Calculated properties

Crystal	Space group	System	Method	Remark	Result	experiment
orthorhombic Sc$_{2}$InAl$_{2}$N$_{5}$	Imm2, #44	Imm2 configuration, 68% heteroatomic pairs	r2SCAN	-	volume 11 Å³ per atom	-
MgSn3S4	R-3m	-	MACE-MPA-0 (machine-learned potential)	-	volume 23 Å³ per atom	-
cubic Hg$_{3}$GaN	Pm$\bar{3}$m, #221	-	PBEsol	-	density of states within about 0.2 eV of the Fermi level 0.515 states/eV per atom; elastic constant C11 73.98 GPa; elastic constant C12 52.34 GPa; elastic constant C44 -5.08 GPa	-
moschelite (HgI)	I4/mmm	-	r²SCAN+D3(BJ)	-	formation energy -0.5 eV per atom	formation enthalpy -28.91 kcal/mol for Hg2I2 (298 K)
YCl3	-	sheet, +1.5% biaxial strain in its plane	r2SCAN	-	calculated band gap 5.7 eV	-
hexagonal TaNbCo$_{4}$	P$\bar{6}$m2, #187	-	PET-OMat-S (machine-learned potential)	-	elastic constant C44 76.34 GPa	-
orthorhombic HgCr$_{2}$O$_{5}$	Cmcm, #63	-	r2SCAN	-	largest spin moment on one atom 1.930 μB	-
trigonal InGaPAs	P3m1, #156	-0.8% (0001) biaxial strain	GFN1-xTB (tight binding)	-	energy relative to the unstrained cell 1.222 meV/atom; mean in-plane stress, positive in tension -0.991 GPa	-
rhombohedral Li$_{2}$IrOsO$_{6}$	R3, #146	-	PBEsol	-	density 8.425 g/cm³; mean distance to the nearest neighbour 1.912 Å; lattice constant a 5.046 Å; lattice constant c 13.20 Å; mean distance from the Os site to its 6 nearest neighbours 1.923 Å	-
trigonal CdZnO$_{2}$	P3m1, #156	-1.5% biaxial (0001) strain at constant perpendicular cell length	PET-MAD-S 1.6 (machine-learned potential)	-	energy relative to the unstrained cell 4.919 meV/atom; mean in-plane stress, positive in tension -3.899 GPa	-
As2Se3	C2/m	+1.5% biaxial strain in the (100) plane	PBE+D3(BJ)	-	calculated band gap 0.4 eV	unstrained As2Se3 (amorphous): optical gap 1.76 eV (300 K, liquid quenched)
monoclinic In$_{2}$AlPAs$_{2}$	Cm, #8	at p = 4 GPa	MS2	-	calculated smallest direct gap 1.236 eV	-
orthorhombic Y$_{3}$NiC$_{4}$	Immm, #71	-	PBE	-	magnetic moment 0.0 μB per atom	-
orthorhombic LaInO3	Pnma	-1.5% uniaxial strain along [010]	PBE	-	volume 14 Å³ per atom	unstrained LaInO3 (Pnma): volume 13.97 Å³/atom (295 K, diffraction)
trigonal Ga$_{4}$N$_{3}$As	P3m1, #156	-	optB88-vdW	-	density of states within about 0.2 eV of the Fermi level 0.121 states/eV per atom	-
trigonal GaAlN$_{2}$	P3m1, #156	-	GLLB-SC	-	hole mass (harmonic mean over directions) 0.776 m_e	-
rhombohedral TaTiC$_{2}$	R$\bar{3}$m, #166	under uniaxial strain of -2.4% in the [1$\bar{1}$00] direction	PET-OMAD-S (machine-learned potential)	-	energy relative to the unstrained cell 7.111 meV/atom; uniaxial stress, positive in tension -9.341 GPa	-
monoclinic MnFe$_{4}$Ni$_{11}$	Cm, #8	+2.4% biaxial (010) strain at constant perpendicular cell length	PBE	-	mean distance to the nearest neighbour 2.522 Å; shortest distance from Mn to its first shell of neighbours 2.547 Å; longest distance from Mn to its first shell of neighbours 2.638 Å	-
ScHf4AlN2	P-6m2	-	MACE-MPA-0 (machine-learned potential)	-	lowest optical phonon at the zone centre (negative if imaginary) 42.99 cm⁻¹	-
TaTi3Si2Ge2	Pmmm	+3% uniaxial strain along [010]	MACE-MPA-0 (machine-learned potential)	-	volume 16 Å³ per atom	-
orthorhombic La$_{2}$LuAl$_{3}$O$_{9}$	Cmmm, #65	at p = 1.5 GPa	LAK	-	electron effective mass 0.53 electron masses	-
rosiaite-type NiSb$_{2}$O$_{6}$	P$\bar{3}$1m, #162	-	HSE03	-	magnetic moment 0.2 μB per atom	-
CuF$_{2}$	-	two-dimensional crystal	PBEsol+U	-	electron affinity 5.9 eV	-
tetragonal ScSbO$_{4}$	I$\bar{4}$, #82	-	r2SCAN	without LO-TO splitting	highest zone-center phonon 916 cm⁻¹	-
BaSrHf2O6	P4/mmm	at 7.5 GPa	PBE	-	change in volume -4.233 %	-
tetragonal YCoPb$_{5}$	P4/mmm, #123	-	r2SCAN	-	magnetic moment 0.2 μB per atom	-
orthorhombic Na$_{4}$Fe$_{3}$ZnAs$_{4}$	Pmm2, #25	under uniaxial strain of -0.5% in the [100] direction	PBE	-	lattice constant a 3.920 Å; lattice constant b 7.940 Å; lattice constant c 7.314 Å; density 4.555 g/cm³; mean distance to the nearest neighbour 2.628 Å; shortest distance from Fe to its first shell of neighbours 2.416 Å	-
rhombohedral PtCo$_{3}$GeSi$_{3}$	R3, #146	-	r2SCAN	-	calculated band gap 0.0 eV	-
monoclinic SnWTe$_{4}$	P2/m, #10	at p = 4 GPa	rev-vdW-DF2	-	density of states within about 0.2 eV of the Fermi level 0.533 states/eV per atom	-
cubic Na$_{2}$VNbO$_{6}$	Fm$\bar{3}$m, #225	-	LDA	doubtful	hole mass (harmonic mean over directions) 1.503 m_e	-
hexagonal Pt$_{2}$Ge	P6$_{3}$/mmc, #194	-	revPBE	-	density of states within about 0.2 eV of the Fermi level 0.519 states/eV per atom	-
Ga3Al2P3As2	Imm2	-	PET-MAD-S 1.6 (machine-learned potential)	-	formation energy -0.6 eV per atom	-